First-principles data

DFT-LDA predicts that CdFO<sub>2</sub>Sb (P2<sub>1</sub>/m) (remark: doubtful: it includes the strain energy of another functional's geometry) has an enthalpy of formation of -1.77 eV atom⁻¹.
When unstrained Pd3Ti (Pm-3m) is measured, the volume is 13.94 Å³/atom (diffraction). r2SCAN meta-GGA gives L12 Pd<sub>3</sub>Ti (-1.5% [111] uniaxial strain) an atomic volume of 14.6 Å³/atom.